Simulation summary

We ran r2SCAN, from the optical spectrum on SnAu2Mg2 (P-3m1, No. 164) and found that its plasma energy of the free electrons is 5.94 eV. We ran an independent-particle absorption spectrum (r2SCAN, shifted to HSE06's gap) on boron disulfide (Cm, No. 8) and found that its birefringence at 589 nm is 0.756, its refractive index at 589 nm is 2.12 and its calculated height of the onset of absorption above the band gap is 0.73 eV. When LaC6 (R-3m, No. 166) is calculated with PBEsol, harmonic, the lowest optical phonon at Γ (negative if imaginary) by PBEsol is 106 cm⁻¹, the highest phonon at Γ without the LO shift by PBEsol is 1533 cm⁻¹, the lowest phonon among the waves that double the cell (negative if imaginary) by PBEsol is 45 cm⁻¹, the most imaginary phonon (negative, or 0 if there is none) by PBEsol is 0 cm⁻¹, the top of the phonon spectrum by PBEsol is 1539 cm⁻¹ and the mean phonon frequency by PBEsol is 750 cm⁻¹. We ran DFT-r2SCAN on ZnSr (P6_3/mmc, No. 194) and found that its formation energy is -0.18 eV per atom. We ran DFT-r2SCAN on HgV2O6 (C2/m) and found that its formation energy is -2.05 eV per atom. We ran DFT-r2SCAN on barium tetraborate (P2/c, No. 13) and found that its calculated band gap is 5.48 eV. We ran DFT-r2SCAN on Re12HgSr6O48 (P422, No. 89) and found that its volume is 19.8 Å³ per atom. When KSeO2Cl (P2_1/m, No. 11) is calculated with DFT-r2SCAN, the calculated band gap is 2.26 eV. When InSb3Te2 (P-3m1, No. 164) is calculated with r2SCAN+rVV10, the volume is 30.0 Å³ per atom. We ran DFT-r2SCAN on Be2Pd2Y (I4/mmm, No. 139) and found that its formation energy is -0.59 eV per atom. When SnAuP (Cc, No. 9) is calculated with optB86b-vdW, the volume is 23.0 Å³ per atom. We ran r2SCAN+rVV10 on MnBiSe2I (C2/m, No. 12) and found that its formation energy is -0.66 eV per atom. We ran time-dependent LDA on ScTa4C5 (I4/m) and found that its main peak of electron energy loss by TDDFT is 24.4 eV. We ran r2SCAN+rVV10 with independent particles and HSE06's gap, at 589 nm on RbInZrBr6 (R3) and found that its birefringence at 589 nm, if that lies below the direct gap is 0.057 and its refractive index at 589 nm, if that lies below the direct gap is 2.18. When TcHf2H (I-4m2, No. 119) is calculated with DFT-PBEsol, the density is 13.05 g/cm³ and the states at Fermi level is 0.65 per eV per atom. When zirconium trisulfide (P2_1/m, No. 11) is calculated with r2SCAN+rVV10, the density-of-states mass of the electrons is 1.30 mₑ, the electron mass in the lightest direction is 0.38 mₑ, the electron mass in the heaviest direction is 6.59 mₑ, the electrons' distance to the next band at their edge is 0.58 eV, the density-of-states mass of the holes is 2.20 mₑ and the hole mass in the lightest direction is 0.46 mₑ. In experiments on it, the hole mass is 0.87 m_e (along b, nano-ARPES). When NbP3O10 (P1, No. 1) is calculated with DFT-r2SCAN, the formation energy is -2.39 eV per atom. When TiTlLi3Se4 (P-43m, No. 215) (temperature: 600, doping: 21) is calculated with r2SCAN's bands with HSE06's correction to the gap (with spin-orbit coupling), the calculated band gap with spin-orbit coupling, negative for an overlap is 3.00 eV. We ran r2SCAN with spin-orbit coupling on Ag4SeS (Amm2) and found that its spin splitting at the valence edge in r2SCAN is 0.000 meV, its Rashba coefficient of the valence edge in r2SCAN is 0.12 eV Å, its share of the valence edge's spins on one axis in r2SCAN is 100 %, its overall share of the valence edge's spins on one axis in r2SCAN is 100 % and its spin splitting at the conduction edge in r2SCAN is 1 meV. When GaSrC3 (P6/mmm, No. 191) is calculated with DFT-r2SCAN, the volume is 15.2 Å³ per atom. We ran a symmetry test for piezoelectricity on SnTiO4 (P2/c, No. 13) and found that its size of the longitudinal piezoelectric coefficient d along c is 0.0 pC/N, its largest coupling of a longitudinal thickness vibration is 0.0 %, its largest longitudinal piezoelectric strain coefficient is 0.0 pC/N, its largest longitudinal piezoelectric stress coefficient is 0.00 C/m², its largest transverse coefficient e31,f of a clamped film is 0.00 C/m² and its largest longitudinal piezoelectric voltage coefficient is 0 mV m/N. When RbB2F7 (P1) is calculated with DFT-HSE06, the calculated band gap is 10.37 eV. When ordered K0.25Na1.75BeI4 (Pm, No. 6) is calculated with DFT-HSE06, the calculated band gap is 5.10 eV. When Sn4As3 (R-3m, No. 166) is calculated with DFT-r2SCAN, the formation energy is -0.06 eV per atom.